{"compound": "GeMoCSn", "space_group": "R3m, rhombohedral", "method": "LDA", "formation energy from the elements [eV per atom]": 0.58}
{"compound": "alpha-sodium iridate", "system": "uniaxial strain ∥ [100]: +0.75%", "method": "PBE", "magnetic moment [μ_B/atom]": 0.17}
{"compound": "ZrSSe", "space_group": "P3m1, trigonal", "method": "PET-MAD-S 1.6+D3(BJ) (machine-learned potential)", "formation energy from the elements [eV per atom]": -1.73}
{"compound": "scandium aluminate", "space_group": "R32, rhombohedral", "method": "LDA", "average electron effective mass [m0]": 1.78}
{"compound": "lithium orthovanadate", "space_group": "Pmn2₁, orthorhombic", "method": "LDA", "remark": "doubtful: it includes the strain energy of another functional's geometry", "formation energy from the elements [eV per atom]": -2.60}
{"compound": "TaMo₅N₆", "space_group": "C2/m, monoclinic", "system": "under 4 GPa pressure", "method": "PBE", "near-Fermi-level density of states (DOS, window half-width ≈ 0.4 eV) [states/eV per atom]": 0.442}
{"compound": "R-phase BFO", "system": "under 7.5 GPa pressure", "method": "PBEsol", "cell length a [Å]": 5.479, "length of lattice vector c [Å]": 13.17, "crystallographic density D_x [g/cc]": 9.103, "avg. NN distance r_NN [Å]": 1.995, "shortest center-to-vertex distance in the Fe coordination polyhedron [Å]": 1.914, "longest Fe–neighbour distance in the first coordination sphere [Å]": 2.054, "measured": "BiFeO3 (R3c) at ambient pressure: density 8.31 g/cm³ (polycrystal, pycnometer); BiFeO3 (rhombohedral, R3c) at ambient pressure: a = 5.578, c = 13.862 Å (powder, XRD Rietveld)"}
{"compound": "Ga₃AlAs₃P", "space_group": "Amm2, orthorhombic", "method": "PBEsol", "hole effective mass m_h* harmonically averaged over directions [m0]": 0.146}
{"compound": "VPtSe₂Te₂", "space_group": "P2/m, monoclinic", "method": "vdW-DF2", "magnetic moment [μ_B/atom]": 0.27}
{"compound": "BaSr₂Ti₃O₉", "space_group": "P4/mmm, tetragonal", "system": "uniaxial strain ∥ [110]: -1.5%", "method": "rigid-ion Morse (force field)", "E_strained − E_unstrained [meV per atom]": 2.187, "stress along the uniaxial loading direction (positive for tension) [GPa]": -3.861}
{"compound": "Re₃B", "space_group": "Cmcm, orthorhombic", "system": "[100] axis strained by -1.5%, remaining dimensions unchanged", "method": "BLYP", "calculated band-gap energy [eV]": 0.00, "measured": "unstrained Re3B (Cmcm): band gap 0 eV (a metal, no gap)"}
{"compound": "HgGeTe₂", "system": "nanosheet", "method": "HSE06", "remark": "doubtful", "electron affinity χ [eV]": 4.97}
{"compound": "C3Si", "space_group": "R3m", "method": "r²SCAN", "volume per atom [Å3/atom]": 8.1}
{"compound": "LaSc2RuO6", "space_group": "R3", "method": "PET-OMat-S (machine-learned potential)", "volume per atom [Å3/atom]": 12.9}
{"compound": "HfTaC₂", "space_group": "P4/mmm, tetragonal", "method": "r²SCAN", "cell length a [Å]": 3.214, "length of lattice vector c [Å]": 4.535, "crystallographic density D_x [g/cc]": 13.59, "avg. NN distance r_NN [Å]": 2.268, "measured": "Ta0.5Hf0.5C (alloy, rock salt, Fm-3m): density 13.6 g/cm³ (X-ray diffraction)"}
{"compound": "rhombohedral germanium monoselenide", "space_group": "R3m, rhombohedral", "method": "PET-OMat-S (machine-learned potential)", "remark": "without LO-TO splitting", "highest Γ-point phonon frequency [cm^-1]": 168, "measured": "GeSe (gamma, hexagonal layered, P63mc): highest zone-centre phonon 269 cm⁻¹ (Raman spectroscopy)"}
{"compound": "CuInTe2", "space_group": "P3m1", "method": "PBE", "Voigt–Reuss–Hill shear modulus [GPa]": 16.07, "E_Hill [GPa]": 42.51, "elastic stiffness c11 [GPa]": 63.58, "elastic stiffness c12 [GPa]": 32.75, "elastic stiffness c13 [GPa]": 21.17, "elastic stiffness c33 [GPa]": 82.13, "measured": "CuInTe2 (chalcopyrite, I-42d): Young's modulus 64 GPa (ultrasound)"}
{"compound": "ZrSeTe", "space_group": "P6̄m2, hexagonal", "system": "same cell size and shape as MoSeTe", "method": "rev-vdW-DF2", "near-Fermi-level density of states (DOS, window half-width ≈ 0.2 eV) [states/eV per atom]": 0.752}
{"compound": "Mo₇RuN₈", "space_group": "P3̄m1, trigonal", "system": "(0001) plane strained biaxially by -1.5%", "method": "PBEsol", "out-of-plane strain ε_⊥ for the (0001) orientation [%]": 0.876}
{"compound": "W₃MoS₈", "space_group": "P6̄m2, hexagonal", "system": "(0001) plane strained biaxially by -4.5%", "method": "PBE+D3(BJ)", "min. optical phonon freq. at Γ (imag. as negative) [cm^-1]": 22.63, "one-third of the trace of the high-frequency dielectric tensor": 11.96, "isotropically averaged refractive index n(λ → ∞)": 3.458}
{"compound": "In₃GaPSb₃", "space_group": "Pmm2, orthorhombic", "method": "PET-MAD-S 1.6 (machine-learned potential)", "min. optical phonon freq. at Γ (imag. as negative) [cm^-1]": 37.48}
{"compound": "Hf₃ZrO₈", "space_group": "Pmm2, orthorhombic", "method": "LDA", "cell length a [Å]": 3.536, "cell length b [Å]": 7.071, "length of lattice vector c [Å]": 5.085, "crystallographic density D_x [g/cc]": 9.855, "avg. NN distance r_NN [Å]": 2.055, "shortest center-to-vertex distance in the Zr coordination polyhedron [Å]": 2.068}
{"compound": "HfTi₂Ni₂Si₃", "space_group": "Pm, monoclinic", "system": "(001) plane strained biaxially by +1%", "method": "PBEsol", "near-Fermi-level density of states (DOS, window half-width ≈ 0.2 eV) [states/eV per atom]": 1.012, "E_strained − E_unstrained [meV per atom]": 0.528, "half-trace of the in-plane stress tensor (compression negative) [GPa]": 0.627}
{"compound": "gallium(III) nitride", "method": "RPBE", "ε_s": 11.3, "measured": "static permittivity 9 (wurtzite)"}
{"compound": "body-centered cubic nickel", "method": "PBEsol", "crystallographic density D_x [g/cc]": 9.296, "avg. NN distance r_NN [Å]": 2.388, "cell length a [Å]": 2.758, "mean Ni-site bond distance (CN = 8) [Å]": 2.388, "measured": "Ni (bcc, Im-3m): a = 2.82 Å (film, for GaAs(001), epitaxial on GaAs(001), grown at 170 K); Ni (fcc, Fm-3m): density 8.908 g/cm³"}
{"compound": "W2Ti2Si3Ge", "space_group": "Pmm2", "system": "+2% biaxial strain in the (010) plane", "method": "PET-OMat-S (machine-learned potential)", "E_strained − E_unstrained [meV per atom]": 7.850, "half-trace of the in-plane stress tensor (compression negative) [GPa]": 3.675}
{"compound": "In6GaAlN8", "space_group": "P3m1", "system": "+3% biaxial strain in the (0001) plane", "method": "LDA", "out-of-plane strain ε_⊥ for the (0001) orientation [%]": -2.180}
{"compound": "L12 lanthanum tristannide", "space_group": "Pm3̄m, cubic", "method": "TPSS", "min. optical phonon freq. at Γ (imag. as negative) [cm^-1]": 61.24}
{"compound": "Au₃Cu₂Ag₃", "space_group": "P4̄m2, tetragonal", "system": "(001) plane strained biaxially by +3%", "method": "revPBE+D3(BJ)", "remark": "doubtful: the k-mesh, or the interpolation on it, may be too coarse", "near-Fermi-level density of states (DOS, window half-width ≈ 0.2 eV) [states/eV per atom]": 0.288}
{"compound": "EuNi₂Au₄", "space_group": "C2/c, monoclinic", "method": "PBE+U", "maximum spin magnetic moment on a single atom [μ_B]": 6.690}
{"compound": "MgRuAs₂", "space_group": "R3m, rhombohedral", "method": "rev-vdW-DF2", "formation energy from the elements [eV per atom]": 0.11}
{"compound": "BiSbSe₃", "system": "nanosheet", "method": "PBE", "electron affinity χ [eV]": 5.08}